First-principles data

InGaAlAs3 (Imm2) | PET-OMAD-S+D3(BJ) (machine-learned potential) (remark: without LO-TO splitting) | top zone-centre optical mode 364 cm-1
In6GaAlP8 (R3m) | PBEsol (remark: without LO-TO splitting) | top zone-centre optical mode 437 cm-1
monoclinic Cl2 F1 La1 (#15), using the TbFCl2 cell parameters | SevenNet-0 (machine-learned potential) (remark: without LO-TO splitting) | top zone-centre optical mode 483 cm-1
tetragonal Cd2 Hg2 S5 Zn1 (#119), under biaxial strain of -1% in the (001) plane | Stillinger-Weber (force field) (remark: without LO-TO splitting) | top zone-centre optical mode 435 cm-1
cubic C2 Pd1 (#205) | SevenNet-l3i5 (machine-learned potential) (remark: without LO-TO splitting) | top zone-centre optical mode 1516 cm-1
moncheite (PtTe2), under biaxial strain of -0.8% in the (0001) plane | r2SCAN (remark: without LO-TO splitting) | top zone-centre optical mode 171 cm-1
hexagonal Al1 Bi1 Ca1 O1 (#186) | PBEsol (remark: without LO-TO splitting) | top zone-centre optical mode 749 cm-1
orthorhombic Ni5 Pd1 (#65) | EAM (force field) (remark: without LO-TO splitting) | top zone-centre optical mode 293 cm-1
tetragonal Ba1 Ca1 Zn1 (#107) | PET-OMAD-S (machine-learned potential) (remark: without LO-TO splitting) | top zone-centre optical mode 142 cm-1
rhombohedral Ag3 Co3 O4 (#166) | PBEsol (remark: not the ground state; doubtful; without LO-TO splitting) | top zone-centre optical mode 575 cm-1
CaThF6 (Fm-3m) | r2SCAN (remark: without LO-TO splitting) | top zone-centre optical mode 573 cm-1
tetragonal Cu1 Pt1 (#129) | r2SCAN (remark: without LO-TO splitting) | top zone-centre optical mode 243 cm-1
tetragonal Cd4 Cu1 (#139) | PBEsol (remark: without LO-TO splitting) | top zone-centre optical mode 158 cm-1
rhombohedral Ca1 F6 Mn1 (#148), uniaxial strain ∥ [0001]: -4.5% | SevenNet-l3i5 (machine-learned potential) (remark: without LO-TO splitting) | top zone-centre optical mode 597 cm-1
YNiHgSi2 (I-4m2) | r2SCAN (remark: without LO-TO splitting) | top zone-centre optical mode 477 cm-1
tetragonal C3 Ge2 Si5 (#119) | HSE06 (remark: without LO-TO splitting) | top zone-centre optical mode 748 cm-1
monoclinic As2 Mo1 (#12), uniaxial strain ∥ [001]: +1.5% | MACE-MPA-0 (machine-learned potential) (remark: without LO-TO splitting) | top zone-centre optical mode 252 cm-1
orthorhombic Mo1 S1 Se3 W1 (#31) | r2SCAN+rVV10 (remark: without LO-TO splitting) | top zone-centre optical mode 403 cm-1
beta-BaZrF6 | PET-OMat-S (machine-learned potential) (remark: without LO-TO splitting) | top zone-centre optical mode 538 cm-1
rhombohedral B6 Ga1 Ti2 (#166) | r2SCAN (remark: without LO-TO splitting) | top zone-centre optical mode 937 cm-1
Y2AuPd (Fm-3m) | PET-MAD-S 1.6 (machine-learned potential) (remark: without LO-TO splitting) | top zone-centre optical mode 164 cm-1
cubic Al1 O4 V1 (#216) | PBEsol (remark: without LO-TO splitting) | top zone-centre optical mode 1037 cm-1
CoAg2Cu (P4/mmm) | HSE12s (remark: doubtful; without LO-TO splitting) | top zone-centre optical mode 183 cm-1
β-InSe, uniaxial strain ∥ [1-100]: -1% | PET-OMat-S+D3(BJ) (machine-learned potential) (remark: without LO-TO splitting) | top zone-centre optical mode 223 cm-1; vs measured: unstrained InSe (P63/mmc): highest zone-centre phonon 227 cm⁻¹ (micro-Raman at room temperature)
trigonal Hf2 Se3 Te3 Ti1 (#156), at p = 0.5 GPa | rVV10 (remark: without LO-TO splitting) | top zone-centre optical mode 249 cm-1
rhombohedral Li3 S1 Se3 Ta1 (#160) | PET-MAD-S 1.6+D3(BJ) (machine-learned potential) (remark: without LO-TO splitting) | top zone-centre optical mode 453 cm-1
beta-NiMn, uniaxial strain ∥ [001]: +4.5% | HSE06 (remark: without LO-TO splitting) | top zone-centre optical mode 249 cm-1
Ru2GeGa (P4/mmm) | PET-OMat-S (machine-learned potential) (remark: without LO-TO splitting) | top zone-centre optical mode 232 cm-1
orthorhombic As1 Cs1 Li4 P1 Rb1 (#25) | PET-MAD-S 1.6+D3(BJ) (machine-learned potential) (remark: without LO-TO splitting) | top zone-centre optical mode 479 cm-1
YSi2Ge2 (P-3m1) | MACE-MPA-0 (machine-learned potential) (remark: without LO-TO splitting) | top zone-centre optical mode 281 cm-1
orthorhombic Ag1 Au1 Cu1 S4 Sb1 (#16) | r2SCAN (remark: without LO-TO splitting) | top zone-centre optical mode 368 cm-1
tetragonal Ca4 Ge1 Se5 (#79) | PBEsol (remark: without LO-TO splitting) | top zone-centre optical mode 208 cm-1